## NaSrHgBi in F4̄3m
r²SCAN results
volume per atom: 30.7 A^3/atom

## Hf₆PtSn in P3
PET-MAD-S 1.6 (machine-learned potential) results
volume per atom: 20.5 A^3/atom

## Ba2GaNbO6 in P4/mmm, -0.8% uniaxial strain along [100]
MACE-MPA-0 (machine-learned potential) results
volume per atom: 13.8 A^3/atom

## Ta₂V₃N₅ in P6̄m2
GGA-PBEsol results
volume per atom: 9.3 A^3/atom

## K2ZrTaO6 in Fm-3m, +0.75% biaxial strain in the (001) plane
GGA-PBEsol results
volume per atom: 13.7 A^3/atom

## carbon ditelluride in Cmce, P = 3 GPa
rVV10 results
volume per atom: 27.3 A^3/atom

## LuNi₅ in P6/mmm
GGA-PBEsol results
volume per atom: 12.8 A^3/atom
experimental value: volume = 13.39 Å³/atom (diffraction)

## Hf₂Sn₃S₂Se₈ in P3m1
SevenNet-l3i5+D3(BJ) (machine-learned potential) results
volume per atom: 24.9 A^3/atom

## Hf₄Fe₃Co in P4/mmm
HSE results
remark: doubtful: the cell isn't fully relaxed
volume per atom: 15.9 A^3/atom

## CdZn₄Se₄Te in R3m, biaxially strained by +1% in the (0001) plane
PET-OMat-S (machine-learned potential) results
volume per atom: 26.3 A^3/atom

## Pt₂Pd₃Si₄ in P3m1
mBEEF results
volume per atom: 15.7 A^3/atom

## Sr₄Li₃AgTe₄F₄ in I4̄2m, -2% [110] uniaxial strain
GGA-PBEsol results
volume per atom: 21.3 A^3/atom

## copper(II) metasilicate in R3̄
r²SCAN results
volume per atom: 8.9 A^3/atom

## Ti2FeF9 in P-3m1
GGA-PBEsol results
volume per atom: 14.7 A^3/atom

## Ba₂Ag₄CuGe₃ in P4̄m2
r²SCAN results
volume per atom: 22.7 A^3/atom

## TaCo in P4/nmm
GGA-PBEsol results
volume per atom: 13.9 A^3/atom

## Ti2TaCu6 in P6/mmm, at 3 GPa
GGA-PBEsol results
volume per atom: 12.8 A^3/atom

## Ba₂GaSn₂ in Cmc2₁
PET-MAD-S 1.6 (machine-learned potential) results
volume per atom: 36.8 A^3/atom

## CaAg₂C₂O₆ in P3̄
rev-vdW-DF2 results
volume per atom: 13.4 A^3/atom

## BaLaFeTaO₆ in I4̄, -1.6% [100] uniaxial strain
GGA-PBEsol results
volume per atom: 12.8 A^3/atom

## Hf₅Zn in P4/mmm
r²SCAN results
volume per atom: 21.1 A^3/atom

## TaW₄Mo₅ in P4/mmm
MACE-MPA-0 (machine-learned potential) results
volume per atom: 16.0 A^3/atom

## ReFe4Co4Ni in P4mm
SevenNet-l3i5 (machine-learned potential) results
remark: doubtful: it relaxed to a cell whose proportions differ from the given one's by over 8%
volume per atom: 11.3 A^3/atom

## Ge₂Te₅ in C2/m
HSE results
volume per atom: 33.0 A^3/atom